## face-centered cubic aluminum
r2SCAN meta-GGA results
volume: 15.9 Å³ per atom
lab value: volume 16.41 Å³/atom (diffraction)

## rutile manganese(II) fluoride, (001) in-plane biaxial strain of +3.6%, no out-of-plane cell relaxation
DFT (PBEsol) results
remark: not the ground state
net magnetic moment: 1.67 μB per atom

## In4AlP5 (Cm), -0.75% uniaxial strain along [010]
PET-MAD-S 1.6 (machine-learned potential) results
volume: 24.5 Å³ per atom

## cubic perovskite strontium titanate
DFT (PBE) results
volume: 12.2 Å³ per atom
lab value: volume 11.91 Å³/atom (diffraction)

## platinum palladium silicide Pt3PdSi4 (Pm), (100) in-plane biaxial strain of +3.6%, no out-of-plane cell relaxation
DFT (PBEsol) results
mean distance to the nearest neighbour: 2.442 Å
shortest distance from Pd to its first shell of neighbours: 2.443 Å
longest distance from Pd to its first shell of neighbours: 3.022 Å

## InAlN2 (R-3m), -0.5% biaxial strain in the (0001) plane
CHGNet 0.3.0+D3(BJ) (machine-learned potential) results
volume: 10.5 Å³ per atom

## palladium nickel germanide PdNiGe2 (Pmn2_1), biaxially strained by -3.6% in the (001) plane
DFT (PBE) results
density of states within about 0.2 eV of the Fermi level: 0.342 states/eV per atom

## strontium zirconium tin oxide Sr2ZrSnO6 (Fm-3m)
r2SCAN meta-GGA results
lattice constant a: 8.214 Å
density: 5.766 g/cm³
mean distance to the nearest neighbour: 2.215 Å

## Ni4SiGe3 (Pmn21), +3% uniaxial strain along [001], other dimensions held
r2SCAN meta-GGA results
mean distance to the nearest neighbour: 2.328 Å
shortest distance from Si to its first shell of neighbours: 2.277 Å
longest distance from Si to its first shell of neighbours: 2.437 Å

## CdPbSi2O7 (C2)
MACE-MPA-0 (machine-learned potential) results
volume: 13.1 Å³ per atom

## hafnium zirconium sulfide Hf2ZrS6 (R-3), biaxially strained by +1% in the (0001) plane
HSE06@PBE results
calculated smallest direct gap: 2.504 eV

## 2H-CuAlO2 (P63/mmc)
PBEsol+D3(BJ) results
volume: 9.8 Å³ per atom
lab value: volume 9.99 Å³/atom (diffraction)

## ordered Sc0.5In0.5N (R-3m)
DFT (PBEsol) results
mean electron effective mass: 0.69 electron masses

## Gd2O3 (gadolinium oxide) (P6/mmm)
rigid-ion Morse (force field) results
energy relative to the P-3m1 structure: 80.91 meV/atom

## gadolinium thallium tungsten oxide GdTlW2O8 (C2/c)
PBE+U results
lattice constant a: 11.11 Å
lattice constant b: 10.84 Å
lattice constant c: 7.488 Å
β of the conventional cell: 130.4 °

## Ta3VO10 (Pm)
TPSS results
remark: doubtful
hole mass (harmonic mean over directions): 2.432 m_e